Simulation summary

We ran QSGW on SnGa4Sb2Te [#121] and found that its computed band gap Eg is 0.9 eV.
When Al4Ge2O9HF3 [#7] is calculated with an optimally tuned hybrid with spin-orbit coupling, the computed band gap Eg is 8.1 eV.
We ran DFT (r2SCAN) on AgCoZr4 [#123] and found that its computed band gap Eg is 0.0 eV.
When La3N2 [#164] is calculated with r²SCAN+D4, the computed band gap Eg is 0.0 eV.
When GaAs is calculated with hybrid DFT (HSE06), the computed band gap Eg is 1.4 eV. As measured, it has a band gap of 1.42 eV (cubic, direct).
When ErAgRb2Cl6 [#225] is calculated with hybrid DFT (HSE06) (remark: 4f levels left out), the computed band gap Eg is 5.1 eV.
When TlSe-type InTlTe2 is calculated with r²SCANh, the computed band gap Eg is 1.4 eV. In the lab, InTlTe2 (I4/mcm) shows a band gap of 0.86 eV (indirect).
We ran hybrid DFT (HSE06) on CsSb2S4 [#2] and found that its computed band gap Eg is 1.9 eV. Measurements on it find an optical gap of 2.05 eV (at an unstated temperature).